DFT results

PaIn₃ (Pm3̄m, No. 221)
functional: r²SCAN+rVV10
computed bandgap: 0.0 eV

GdSI (Pmmn, No. 59)
functional: r²SCAN+D4
mean atomic volume: 36 Å3/atom

TiC-gated HfO₂/SiO₂ stack (t_HfO₂ = 2.1 nm, t_SiO₂ = 0.7 nm, Al ×1 and Zr ×2 in cap plane, V_O ×3 in O plane, vacancy ×4 in contact plane)
functional: our DFT code (PBE)
Vth: 1.13 V
log10 gate leakage: -14.9 A/cm²
areal carrier density in the channel: 5.14e-08 10¹²/cm²
effective work function φ_eff: 5.33 eV
work of separation: 8.22 J m⁻²

Cu: the Cu(111) surface with 2 C and 3 O added, structure dbd640
functional: our DFT code (PBEsol)
energy relative to the starting structure: 0.10 eV

C-polar (111) surface of zinc-blende SiC at −1% applied strain with CN at two-thirds of the sites and antimony at the rest
functional: PBEsol
remark: counted from the hydrogen-terminated face
Δ(surface stress): -8.06 N/m

CeRuSn (Pnma, No. 62)
functional: r2SCAN
remark: the magnetic order is undecided
magnetic moment per atom: 0.0 Bohr magnetons per atom
expt.: CeRuSn (monoclinic CeCoAl-type 3c superstructure, C2/m): saturation moment per atom 0.2367 μB (single crystal, along c, 1.8 K, vibrating sample magnetometry)

LaNiCu (P-6m2)
functional: r2SCAN
formation energy from the elements: -0.2 eV atom⁻¹

Ge:Ga ([Ga] = 10^20.63 cm⁻³) grown at 700 °C
functional: HSE (25% exact exchange in Si, 33% in Ge) defect energies in mass action
remark: in holes, at the solubility limit
log10 of the doping limit in cm⁻³: 20.56

K₃MgH₅ (P4/mmm, No. 123)
functional: r2SCAN
formation energy from the elements: -0.3 eV atom⁻¹

molybdenum diarsenide (C2/m, No. 12)
functional: r2SCAN
mean atomic volume: 17 Å3/atom
expt.: MoAs2 (C2): volume 16.77 Å³/atom (diffraction)

LaNi₂Si₂ (I4/mmm, No. 139)
functional: r²SCAN+rVV10
density: 6.43 g cm⁻³
formation energy ΔE_cp relative to the most competing phases: -14 meV per atom
cohesion energy: 5.52 eV atom⁻¹
density of states at the Fermi level: 0.71 per eV per atom

Y₅Ni₂Sn (I4/mcm, No. 140)
functional: r2SCAN
mean atomic volume: 25 Å3/atom

Bi₂Mg₃Cl₁₂ (P312, No. 149)
functional: r²SCAN+rVV10
computed bandgap: 4.1 eV

La₃Cu₄Ge₄ (Immm, No. 71), (107) slab
functional: the study of a molecule's splitting in DFT (r²SCAN, on a path from the gas that only a learned potential relaxed)
remark: on (107)
activation barrier E_a for dissociative adsorption of H₂(g) calculated with the r2SCAN functional: 0.00 eV

barium gallate (P2₁, No. 4)
functional: r2SCAN
magnetic moment per atom: 0.0 Bohr magnetons per atom

1e15 cm⁻³ doped Al₃InP₄ of thickness 0.65 µm
functional: PBEsol
formation enthalpy from the binaries: 8.6 meV per atom

Cu₂HfTe₃ (C2/m, No. 12)
functional: HSE06
computed E_g^dir: 0.72 eV

bismuth copper selenium oxide (P4/nmm, No. 129), (102) slab
functional: the study of adsorption in HSE06+D4 (starting from r²SCAN+rVV10's structures)
energy of adsorption of CO from the D4-corrected HSE06 hybrid functional: -0.66 eV

Ge-doped Al₄₀Ga₈N₄₈ under −1% strain
functional: HSE (32% exact exchange)
formation energy relative to the unstrained binary compounds: 20 meV per cation

CaZnO₂ (R3̄m, No. 166)
functional: a hybrid's calculation of manganese's light (HSE06 ΔSCF on r²SCAN+U's structure, scaled to measurement)
emission energy E_em of Mn²⁺: 1.67 eV

GaP containing 10^17 Zn atoms/cm³, grown at 900 °C and anion richness 0 (0 = anion-poor, 1 = anion-rich)
functional: VASP (PBEsol with hybrid band edges)
common logarithm of the number of holes per cubic centimeter: 16.97
acceptor ionization energy: 0.0451 eV
thermodynamic supersaturation: -0.768 eV

B2 nickel monoaluminide
functional: r2SCAN
density: 6.06 g cm⁻³
formation energy ΔE_cp relative to the most competing phases: -57 meV per atom
cohesion energy: 4.80 eV atom⁻¹
density of states at the Fermi level: 0.39 per eV per atom
expt.: density 5.86 g/cm³

Ra₃SiO (Pnma, No. 62), (120) slab
functional: r²SCAN+rVV10
γ_surf: 0.6 J m⁻²

SrCa₃O₄ (I4/mmm, No. 139)
functional: r2SCAN
magnetic moment per atom: 0.0 Bohr magnetons per atom

Au on As-passivated 3-atomic-layer ZnSe on GaAs(110)
functional: our DFT code (PBE)
n-type Schottky barrier height: 1.57 eV
log10 of the midgap density of states: 12.95 per eV and cm²
work of separation: 0.571 J m⁻²

SmNiSb (P6₃/mmc, No. 194)
functional: r2SCAN
mean atomic volume: 22 Å3/atom

B2 OsAl, (110) slab
functional: r2SCAN
WF: 4.9 eV

SrLaSb (I4/mmm), (001) surface
functional: RPBE
RPBE molecular adsorption energy of NH₃: -0.55 eV

BaAcPd₂P₂ (P2₁, No. 4), (001) slab
functional: r2SCAN
γ_surf: 0.8 J m⁻²

ilmenite-type magnesium metastannate
functional: HSE06
computed E_g^dir: 4.77 eV

Ra₃BiBO₃ (R3m, No. 160), (011̄8) slab
functional: r²SCAN+rVV10
remark: may be polar
γ_surf: 0.6 J m⁻²

ZrTeS (P2₁3, No. 198)
functional: r²SCAN+rVV10
computed E_g^dir: 1.32 eV